Calculated properties

crystal; symmetry; case; method; remark; result; measured
Pd1 Te2; P-3m1, #164; 2 GPa; LAK; -; calculated band gap 0.0 eV; Pd1 Te2 (P-3m1) at ambient pressure: band gap 0 eV (a metal, no gap)
Nb1 P2 Ta1; P4/mmm, #123; -; PET-MAD-S 1.6 (machine-learned potential); without LO-TO splitting; highest zone-center phonon 334 cm-1; -
O6 Si1 Sn1 Zn2; R3, #146; (11-20) biaxial strain, ε = +1%; PBEsol; -; volume 10 Å³/atom; -
C1 N1 Zr2; R-3m, #166; -; r2SCAN; -; "density of states within about 0.4 eV of the Fermi level 0.243 states/eV per atom; energy relative to the P3m1 order -15.00 meV/atom"; -
RuNiAl2; P4/mmm; +1.5% shear strain between [100] and [001]; PBE; -; lowest optical phonon at the zone centre (negative if imaginary) 157.9 cm⁻¹; -
Ge1 P1 Sb1 Zn2; P4mm, #99; -; PET-OMat-S (machine-learned potential); -; volume 22 Å³/atom; -
O6 Si2 Sn1; C2, #5; -; PBE; -; "shortest distance from Si to its first shell of neighbours 1.630 Å; longest distance from Si to its first shell of neighbours 1.642 Å"; -
O6 Pb2 Ru1 Zr1; I4/m, #87; same cell size and shape as Pb2RuTiO6; RPBE; -; "density of states within about 0.2 eV of the Fermi level 0.291 states/eV per atom; spin polarisation near the Fermi level -70.35 %; largest spin moment on one atom 1.301 μB"; -
Pt2 Se6 Zr1; P-3m1, #164; -2% axial strain in the [1-100] direction; PBE+D3(BJ); -; mean transverse strain 0.655 %; -
S1 Se1 W1; P-6m2, #187; -; rev-vdW-DF2; -; calculated band gap 0.8 eV; S1 Se1 W1 (P3m1): optical gap 1.89 eV (film, 1 layer, 4 K, reflectance contrast and photoluminescence)
As1 Ga3 P2; Imm2, #44; -1.2% axial strain in the [001] direction; PBE; -; "longest distance from P to its first shell of neighbours 2.394 Å; mean transverse strain 0.370 %"; -
tetragonal WSi2; -; -; PBE; doubtful: it includes the strain energy of another functional's geometry; formation energy -0.4 eV/atom; formation enthalpy -93.5 kJ/mol (298 K)
CoNiAs2; P-3m1; -1.6% uniaxial strain along [11-20]; PBE; -; mean transverse strain 0.571 %; -
Ge1 Ni2 Si1; Pmn21, #31; -; RPBE; -; volume 13 Å³/atom; -
S2 Se1 Zn3; Cm, #8; -; r2SCAN; -; volume 21 Å³/atom; -
Ge1 In2 O7 Si1; Cm, #8; (001) biaxial strain, ε = +0.8%; MACE-MPA-0 (machine-learned potential); -; volume 13 Å³/atom; -
Cr2 N2 Nb1 W1; P4/nmm, #129; (100) biaxial strain, ε = -0.75%; PBE; -; "density of states within about 0.4 eV of the Fermi level 0.441 states/eV per atom; energy relative to the unstrained cell 1.942 meV/atom; mean in-plane stress, positive in tension -3.912 GPa"; -
tetragonal HfO2; -; 7.5 GPa; PBE; doubtful; static dielectric constant 52; HfO2 (phase not stated) at ambient pressure: static permittivity 21 (approximate value)
OsSnSe; Pmn21; -; PBEsol; -; electron effective mass 0.66 m_e; -
TaNbO4; P-421m; +2.25% shear strain between [001] and [100]; PBEsol; -; calculated band gap 0.0 eV; -
C1 Nb2 Si1; Pmmn, #59; 4 GPa; MS2; -; density of states within about 0.2 eV of the Fermi level 0.512 states/eV per atom; -
Li1 Na1 Nb2 Se6; R32, #155; -; PBE; -; volume 24 Å³/atom; -
Ca1 Cd1 S8 Zn6; P-42m, #111; -; r2SCAN; -; electron effective mass 0.20 m_e; -
Cd; I4/mmm, #139; -; rev-vdW-DF2; -; volume 23 Å³/atom; Cd (P63/mmc): volume 21.59 Å³/atom (diffraction)